When BaFe2Se4O12 [P2/c, No. 13] is calculated with hybrid DFT (HSE06), the computed min. direct gap is 3.53 eV. We ran DFT (r2SCAN) on Pt4MgBa2Ge3 [P-4m2, No. 115] and found that its perceptual lightness L* is 76, its CIE 1976 a* coordinate is -6, its CIE b* is 9 and its C*_ab is 11. When Al2PtV [P4/mmm, No. 123] is calculated with DFT (r2SCAN), the net magnetic moment μ is 0.00 μ_B/atom. When NpBr3 [P6_3/m, No. 176] is calculated with r2SCAN+U, the spin splitting between the valence band edges is 0.79 eV and the conduction band edge splitting ΔE_c between spin channels is 0.73 eV. We ran DFT (r2SCAN) on InKCl2F2 [P4/mmm, No. 123] and found that its electron density-of-states effective mass is 0.44 m_e, its 300 K effective density of conduction-band states N_C is 7.2e+18 cm⁻³, its E_CB2 − E_CB1 is 2.90 eV, its effective mass of holes is 1.2 m_e, its DOS effective mass m*_DOS (holes) is 1.6 m_e and its valence band effective density of states N_v at 300 K is 4.9e+19 cm⁻³. We ran hybrid DFT (HSE06) on CaCr2O4 [Pnma] and found that its computed min. direct gap is 4.69 eV. We ran DFT (r2SCAN) on Al2CuNi4 [P2_1/m, No. 11] and found that its σ_abs/V for a small spherical nanoparticle in water at λ = 400–700 nm is 22 μm²/μm³ and its σ_abs/V for a small spherical nanoparticle in water at λ = 700–1350 nm is 5.2 μm²/μm³. We ran r2SCAN+rVV10 on C14H18Br2N2 [P1, No. 1] and found that its average volume per atom is 10.1 A^3/atom. Experimentally, C14H18Br2N2 (P1) has a volume of 10.66 Å³/atom (298 K, diffraction). We ran DFT (r2SCAN) on skutterudite IrSb3 and found that its single-crystal elastic constant C11 is 220 GPa, its single-crystal elastic constant C12 is 52.7 GPa and its single-crystal elastic constant C44 is 60.5 GPa. When C8H20Br2N2 [P2_1/c, No. 14] is calculated with r2SCAN+rVV10, the effective hole mass parallel to b is 2.0 m_e, the [101] hole mass is 8.3 m_e and the valence-band hole effective mass at an angle of 26° to a is 34 m_e. When MnTl2LiBr6 [P2_1/c, No. 14] is calculated with r2SCAN+U+rVV10, the Mn-site V_zz is -1.28 ×10²¹ V/m², the EFG asymmetry parameter η at the Mn site is 0.32, the Mn NQCC (absolute value) is 10.2 MHz and the maximum manganese nuclear quadrupole resonance (NQR) frequency is 3.01 MHz. When In3Au4Ba [P4/mmm, No. 123] is calculated with DFT (r2SCAN), the n(Ba 5p) per atom summed over filled states is 6.0, the band center ε_5p − E_F of occupied Ba states is -13.88 eV, the n(Au 5d) per atom summed over filled states is 9.7, the band center ε_5d − E_F of occupied Au states is -4.54 eV, the n(In 5s) per atom summed over filled states is 1.4 and the band center ε_5s − E_F of occupied In states is -5.54 eV. When NiPd(NH3)4(C2O4)2·4H2O [I222, No. 23] is calculated with r2SCAN+U+rVV10, the mean Ni spin magnetic moment including the spin polarization it induces is 2 μ_B. When Zn2ZrF8 [C2/m] is calculated with DFT (r2SCAN), the bulk elastic modulus is 72 GPa. We ran hybrid DFT (HSE06) on VAg2F6 [P2_1/c, No. 14] and found that its computed electronic band gap is 3.09 eV. When VNbCSe2 [P3m1, No. 156] is calculated with r2SCAN+rVV10, the enthalpy of formation is -0.82 eV atom⁻¹. When NaU3O5S3 [P-62m] is calculated with DFT (r2SCAN), the shortest U–O distance is 2.08 Å, the shortest U–S distance is 2.60 Å and the shortest Na–S distance is 2.76 Å. We ran DFT (r2SCAN) on Pd2TlS3 [P-3m1, No. 164] and found that its average Bader volume of Tl is 27.9 Å³, its average Bader volume of Pd is 16.1 Å³ and its average Bader volume of S is 23.3 Å³. When Al3Ir2NiHfSc2 [Amm2, No. 38] is calculated with DFT (r2SCAN), the n(Ir 5d) per atom summed over filled states is 8.1, the band center ε_5d − E_F of occupied Ir states is -3.07 eV, the n(Al 3p) per atom summed over filled states is 2.4 and the band center ε_3p − E_F of occupied Al states is -3.25 eV. When CrMgSF5 [P1, No. 1] is calculated with hybrid DFT (HSE06), the computed electronic band gap is 2.40 eV. We ran DFT (r2SCAN) on IrWNb14 [Cmmm, No. 65] and found that its reflectance at a wavelength of 450 nm is 57 %, its reflectance at a wavelength of 550 nm is 61 %, its reflectance at a wavelength of 633 nm is 63 % and its reflectance at a wavelength of 650 nm is 63 %. When PtIrRuNi [P4mm, No. 99] is calculated with DFT (r2SCAN), the Ru NQCC (absolute value) is 13.3 MHz and the maximum ruthenium nuclear quadrupole resonance (NQR) frequency is 4.00 MHz. When Sr8Sb4OF2 [I4/mmm] is calculated with hybrid DFT (HSE06), the computed electronic band gap is 1.54 eV. We ran DFT (r2SCAN) on Cr6BC3 [Amm2, No. 38] and found that its single-crystal elastic constant C11 is 373 GPa, its single-crystal elastic constant C12 is 90.7 GPa, its single-crystal elastic constant C13 is 139 GPa, its single-crystal elastic constant C22 is 480 GPa, its single-crystal elastic constant C23 is 104 GPa and its single-crystal elastic constant C33 is 400 GPa.